Crystal, Space group, Case, Theory, Calculated band gap [eV], experimental value
tetragonal CsNa2VSe4, "I-42m, #121", -, DD-PBE0, 2.25, -
InPSTe2, Imm2, at 2 GPa, LDA, 0.00, -
monoclinic ZnV2O6, "C2, #5", uniaxial [100] strain of -1%, LDA, 2.53, "ZnV2O6 (C2): optical gap = 2.09 eV (from a Tauc plot for an indirect gap, at an unstated temperature, by diffuse reflectance, on a powder)"
monoclinic HfCr3C2N2, "C2/m, #12", -, HSE06, 0.00, -
Cr4Al11, P-1, -, PBEsol+SOC, 0.00, -
monoclinic Sc3InN4, "C2/c, #15", -, HSE06, 2.14, -
tetragonal MgVF6, "I4/mmm, #139", -, r2SCAN, 0.00, -
trigonal Ag4In3Sn3, "P3m1, #156", -, HSE06, 0.00, -